Calculated properties

crystal, space group, case, functional, remark, mean atomic volume [Å^3/atom], experiment
intermetallic Ca₄CdSn₂, R3̄m, external pressure of 8 GPa, PET-MAD-S 1.6 (machine-learned potential), -, 26.4, -
A15 V₃Pd, -, +0.5% uniaxial strain parallel to [111], r2SCAN, -, 13.7, unstrained V3Pd (Pm-3n): volume 13.96 Å³/atom (diffraction)
niobium arsenide (NbAs₂), C2/m, starting from the C2 structure, PET-OMat-S (machine-learned potential), -, 18.6, "volume 18.01 Å³/atom (295 K, diffraction)"
strontium ruthenium iron selenide (Sr₃RuFe₂Se₉), P3̄m1, -, r2SCAN, doubtful, 24.4, -